## ZrGe in Cmcm, +3% biaxial strain in the (001) plane, other dimensions held
DFT-HSE06 results
theoretical VBM–CBM gap: 0.0 eV
measured: unstrained ZrGe (Pnma): band gap = 0 eV (metallic, no gap)

## LaLiBi2 in #129
DFT-HSE06 results
theoretical VBM–CBM gap: 0.0 eV

## LaAlGe in #191, same cell size and shape as LaGaGe
BLYP results
theoretical VBM–CBM gap: 0.0 eV
measured: unstrained LaAlGe (body-centred tetragonal, LaPtSi type, I41md): band gap = 0 eV (metallic, no gap)

## MgSe2 in #58, same cell size and shape as MgTe2
HISS+SOC results
theoretical VBM–CBM gap: 1.9 eV

## CaIn2Si2 in #12
DFT-PBEsol results
theoretical VBM–CBM gap: 0.0 eV

## In3BP3As in #8
HISS results
theoretical VBM–CBM gap: 1.0 eV

## Pt2CuAl in #123
DFT-HSE06 results
theoretical VBM–CBM gap: 0.0 eV

## CsNaSeF6 in P312, +2% biaxial strain in the (0001) plane, other dimensions held
DD-r2SCANH results
theoretical VBM–CBM gap: 8.6 eV

## CdSnZn2Te4 in #82, +1.5% uniaxial deformation along [001]
GW (G₀W₀@HSE06) results
theoretical VBM–CBM gap: 1.2 eV

## VW3CN3 in #187
DFT-HSE06 results
theoretical VBM–CBM gap: 0.0 eV

## Co4Al3Ge in #123
AM05 results
theoretical VBM–CBM gap: 0.0 eV

## RbAsS2 in Cc
DFT-HSE06 results
theoretical VBM–CBM gap: 2.8 eV

## ZrGa in #123
DFT-HSE06 results
theoretical VBM–CBM gap: 0.0 eV

## Ta3Nb5Pt2 in #38, shear strain of +1.2% between the [010] and [100] directions
DFT-HSE06 results
theoretical VBM–CBM gap: 0.0 eV

## InMnP in P4/nmm, on the lattice of MgMnP
DFT-HSE06 results
theoretical VBM–CBM gap: 0.0 eV

## Fr2LuAgBr6 in #225, +0.75% uniaxial deformation along [110]
B1WC results
remark: doubtful: the step to a band edge, which was taken from another method's bands, may not hold here
theoretical VBM–CBM gap: 4.0 eV

## Pb5SnS6 in P-3m1, on the lattice of Pb5SnSe6
DFT-HSE06 results
theoretical VBM–CBM gap: 1.0 eV

## Cu2InGaSe2Te2 in #5
DFT-r2SCAN results
theoretical VBM–CBM gap: 0.3 eV

## InAl4N5 in #44, (001) biaxial strain, ε = -2%
DFT-r2SCAN results
theoretical VBM–CBM gap: 2.7 eV
measured: Al0.8In0.2N (alloy, P63mc): band gap = 4.44 eV (film, in the basal plane, 300 K, spectroscopic ellipsometry)

## Ga5N4As in I-4m2, on the lattice of Al5N4As
DFT-r2SCAN results
theoretical VBM–CBM gap: 0.0 eV

## TiZrSnSe6 in #146
HISS+SOC results
theoretical VBM–CBM gap: 0.7 eV

## CoPdNi2 in #160, (0001) biaxial strain, ε = -1.2%
rMS-RPBEl results
theoretical VBM–CBM gap: 0.0 eV

## zincblende SnC in #216
DFT-HSE06 results
theoretical VBM–CBM gap: 1.6 eV

## Ti2Sn2Te3SSe4 in #1, shear strain of +3.6% between the [010] and [001] directions
DFT-r2SCAN results
theoretical VBM–CBM gap: 0.4 eV